formula	symmetry	functional	result	measured
monoclinic NbNi2B2	C2/m, monoclinic	DFT (PBE)	volume per atom 10.1 Å3/atom	-
rhombohedral TlHg3SbTe5	R-3m, rhombohedral	r²SCAN+rVV10	volume per atom 34.5 Å3/atom	-
CaIrO3-type Mn2O3	-	r2SCAN meta-GGA	largest local moment 4.00 μB; saturation magnetisation μ_0M_s 0.00 T; E(lowest non-FM order) − E(FM) -45 meV per magnetic atom	Mn2O3 (Pbca): ordered moment = 3.1 μB (for Mn, 2 K, neutron powder diffraction)
tetragonal LiSrSF	P4/nmm, tetragonal	DFT (PBEsol)	PBEsol orientation-averaged coefficient of linear thermal expansion α at 300 K in the full quasiharmonic approximation 20.8 10⁻⁶/K; magnitude ratio of negative to positive mode contributions to the CTE at 300 K (PBEsol) 0.0 %	-